According to r2SCAN+rVV10, I on the Te site (I_Te) (next to 2 Hf and 1 Zr) in Hf₃ZrS₅Te₃ in Pm (1 in 6) (remark: doubtful: it includes the strain energy of another functional's geometry) has a substitution energy of -0.33 eV.
According to HSE06, V₈SO₁₅ in Imm2 has a density of states within about 0.4 eV of the Fermi level of 0.030 states/eV per atom, a spin polarisation near the Fermi level of 100 % and a largest spin moment on one atom of 1.133 μB.
According to HSE06, AgHg₂GaSeS₃ in Cm has a hole mass (harmonic mean over directions) of 0.333 m_e and an energy of mixing from AgHg2GaSe4 and AgHg2GaS4 in the I-42m structure of 3.229 meV/atom.
According to PBEsol, the (100) surface of Cd2Zn3S2Se3 in Imm2 (6.0 Å film) has an ionization potential of 5.58 eV.
According to HSEsol, a Cs₂N₃Br(1 0 0) slab in P4/mbm (9.4 Å film) has a calculated smallest direct gap of 4.832 eV.
According to rev-vdW-DF2, ordered In₀.₅Ga₀.₅Se in P3m1 has a volume of 27.3 Å³ per atom.
At the PBEsol level, Pt₈LiCu₂₃ in P4/mmm shows a density of states within about 0.4 eV of the Fermi level of 0.480 states/eV per atom.
At the PBEsol level, a Ru₂Co₃Ni₂(112̄0) slab in R3m (6.4 Å film) shows a net magnetic moment of 0.88 μB per atom.
At the PBEsol level, a Sc₂CuGa₃(112̄0) slab in P3m1 (8.4 Å film) shows a calculated band gap of 0.00 eV.
According to MS1, Pd7GaAs2 in I4/mmm has a density of states within about 0.4 eV of the Fermi level of 0.339 states/eV per atom.
At the HSEsol level, U₂Pt₂Sn in P4/mbm shows a calculated band gap of 0.00 eV. Measurements on U2Pt2Sn (P42/mnm) find a band gap of 0 eV (a metal, no gap).
According to HSE06, a CdZn₄S₂Se₃(112̄0) slab in R3m (4.0 Å film) has a mean distance to the nearest neighbour of 2.334 Å, a distance between the film's outermost nuclei of 2.468 Å and a shortest distance between two atoms of 2.257 Å.
According to PBEsol, Pt2InS3 in P-3m1 has a density of states within about 0.4 eV of the Fermi level of 0.306 states/eV per atom.
According to optB88-vdW, an isolated sheet of TiSnPt₂Se₈ in Cm (2 layers) has an electron affinity of 5.12 eV.
According to PET-OMAD-S (machine-learned potential), Be₂Cd₂Sn₃PbAs₈ in C2 has a bulk modulus of 56 GPa.
At the DSH level, Te substituting for S (site 2 of 3) in HfSn2S3Se3 in P3m1 (1 in 12) shows a calculated widest gap near the Fermi level of 1.450 eV and a calculated gap between filled and empty levels of 1.450 eV.
According to LDA, CeTiGe in P4/nmm (remark: doubtful: it includes the strain energy of another functional's geometry) has a formation energy of -0.55 eV per atom.
At the r2SCAN+D4+SOC level, ordered ZnSe₀.₄Te₀.₆ in Imm2 (remark: doubtful: it includes the strain energy of another functional's geometry) shows a formation energy of -0.64 eV per atom.
According to HSE06, a neutral Sr vacancy (V_Sr) in SrCa₂Pt in Pnma (32-atom cell, from the pure elements) (remark: doubtful: it includes the strain energy of another functional's geometry) has a formation energy of 1.44 eV.
According to MACE-MPA-0 (machine-learned potential), BaLaCuS3 in P21/m has a shear modulus (Hill average) of 24.03 GPa, a Young's modulus (Hill average) of 61.53 GPa, a Poisson's ratio (Hill average) of 0.280, a longitudinal speed of sound in a polycrystal of 4.185 km/s, a transverse speed of sound in a polycrystal of 2.312 km/s and an elastic Debye temperature of 256.2 K.
According to PBEsol+DMFT, Mn4VFeAl2 in P4/mmm has a largest lasting moment of a d shell in the paramagnet of 1.939 μB and a largest instantaneous moment of a d shell of 2.362 μB.
At the DD-r2SCANH level, Cl on the F site (Cl_F) (site 1 of 2) in AgTaF₆ in P4₂/mcm (1 in 24) shows a calculated widest gap near the Fermi level of 6.901 eV and a calculated gap between filled and empty levels of 6.901 eV.
According to r²SCAN, a neutral B interstitial in Hf6PtIn2 in P-62m (27-atom cell) has a density of states within about 0.4 eV of the Fermi level of 0.741 states/eV per atom.
At the r²SCAN level, Ti₂Ni₂Al in P4/mbm shows a lattice constant a of 6.744 Å and a lattice constant c of 3.031 Å.